Compound  Space group  System  Theory  Remark  Result  experiment
Al2AsSb  R3m  -1.6% biaxial strain in the (0001) plane  HSE06@PBE  -  computed band gap 1.05 eV  -
SnGeBi4Te8  -  sheet, +3.6% biaxial strain in its plane  revTPSS  -  ionization energy 5.24 eV  -
Zr2BiKO6  Pmm2  -  DFT (PBE)  -  longest distance from O to its first shell of neighbours 2.375 Å  -
PbTe (lead telluride)  P63/mmc  -  B3PW91  doubtful: the gap is so narrow that the bands may be crossed or inverted  computed band gap 0.05 eV  PbTe (phase not stated): band gap = 0.3 eV (thermal gap from high-temperature conductivity, approximate, intrinsic conductivity slope)
CdPbTe2  R-3m  (0001)-plane biaxial strain: +1%, cell clamped out of plane  DFT (PBEsol)  doubtful  density of states within about 0.2 eV of the Fermi level 0.098 states/eV per atom  -
K2TaNbO6  Fm-3m  -2.4% biaxial strain in the (001) plane  DFT (PBE)  -  energy relative to the unstrained cell 22.98 meV/atom; mean in-plane stress, positive in tension -12.24 GPa  -
ordered Ge0.25Si0.75C  Pmm2  under biaxial strain of -3% in the (001) plane  rev-vdW-DF2  -  volume 10.7 Å³/atom  -
Ge2N2O  Cmc21  under biaxial strain of -1% in the (010) plane  revPBE+D3(BJ)  -  volume 13.5 Å³/atom  unstrained Ge2N2O (Cmc21): volume = 13.68 Å³/atom (diffraction)
PbMg  Pmma  under biaxial strain of +3% in the (001) plane  r2SCAN meta-GGA  -  density of states within about 0.2 eV of the Fermi level 0.410 states/eV per atom; mean in-plane stress, positive in tension 0.708 GPa  -
TiBaTe2H2  Pmm2  under biaxial strain of +2.25% in the (100) plane  HSE03  -  computed smallest direct gap 0.350 eV  -
NiPdGe2  Pmn21  +1% [100] uniaxial strain  DFT (PBEsol)  -  volume 14.6 Å³/atom  -
ordered In0.5Ga1.5O3  Cm  -  DFT-LDA  -  computed band gap 1.48 eV  In0.5Ga1.5O3 (alloy, monoclinic beta-Ga2O3 type (dominant), C2/m): band gap = 4.55 eV (film)
PtIrReV  Pmm2  under biaxial strain of -1.5% in the (001) plane  PET-MAD-S 1.6 (machine-learned potential)  -  energy relative to the unstrained cell 10.85 meV/atom; mean in-plane stress, positive in tension -8.566 GPa  -
Mo2CrTi3N6  P-6  -  DFT (PBE)  -  net magnetic moment 0.04 μB/atom  -
PtSnVSe6  P3m1  +1.5% [11-20] uniaxial strain  rev-vdW-DF2  -  mean transverse strain -0.578 %  -
PbCdSe2  Cm  on the lattice of PbZnSe2  HSE06@PBE  -  computed band gap 0.45 eV  -
ordered MnSe0.5Te0.5  P-6m2  under biaxial strain of -0.8% in the (0001) plane  DFT (PBE)  -  strain normal to the (0001) plane 0.620 %  -
Zr3CN  R3m  -  PET-OMAD-S (machine-learned potential)  -  volume 14.7 Å³/atom  -
ordered Hf0.5Zr0.5GeO4  C222  using the HfZrMo2O8 cell parameters  r2SCAN meta-GGA  -  computed smallest direct gap 2.963 eV  -
MoHfN2  P-3m1  -  r2SCAN meta-GGA  doubtful  mean distance from the Hf site to its 6 nearest neighbours 2.240 Å  -
SnHfTe4  P2/m  -  optB88-vdW  -  volume 33.7 Å³/atom  -
V6O7F5  C2  -  WC  -  density of states within about 0.4 eV of the Fermi level 0.417 states/eV per atom; spin polarisation near the Fermi level 98.90 %; largest spin moment on one atom 1.978 μB  -
BaNiF4 (barium nickel fluoride)  Cmc21  -  DFT (PBE)  -  density 4.959 g/cm³; mean distance to the nearest neighbour 2.115 Å; lattice constant a 4.200 Å; lattice constant b 14.76 Å; lattice constant c 5.880 Å; mean distance from the Ni site to its 6 nearest neighbours 2.043 Å  a = 4.14 Å (on the paper's own axes)
Zr2Ti2Pt3Si5  C2  -  r2SCAN meta-GGA  -  density of states within about 0.4 eV of the Fermi level 0.571 states/eV per atom  -
Cu4CoNiSn2  Amm2  -  SevenNet-l3i5 (machine-learned potential)  -  volume 13.7 Å³/atom  -
GeTi2O6  C2  -  SevenNet-0 (machine-learned potential)  -  bulk modulus 17 GPa  -
V2O5 (vanadium pentoxide)  Pmmn  +2% [100] uniaxial strain  HSE06 hybrid DFT  -  computed band gap 2.75 eV  unstrained V2O5 (Pmmn): band gap = 2.2 eV (indirect)
NiRhRu2  P2/m  P = 5 GPa  DFT (PBEsol)  -  lattice constant a 4.491 Å; lattice constant b 2.624 Å; lattice constant c 4.515 Å; density 12.02 g/cm³; mean distance to the nearest neighbour 2.601 Å  -
α-quartz silica  -  -  RPBE  doubtful: it includes the strain energy of another functional's geometry  formation energy -2.65 eV/atom  formation enthalpy = -911 kJ/mol (α-quartz, 298 K)
La6Ni6P17  I-43m  -  DFT (PBE)  -  formation energy -0.95 eV/atom  -
Sn2InCuAg4  Pm  -  r2SCAN meta-GGA  -  shortest distance from Cu to its first shell of neighbours 2.691 Å; longest distance from Cu to its first shell of neighbours 3.441 Å  -
cubic copper chromite  -  -  PBE+U  -  volume 10.8 Å³/atom  CuCr2O4 (I41/amd): volume = 10.13 Å³/atom (295 K, diffraction)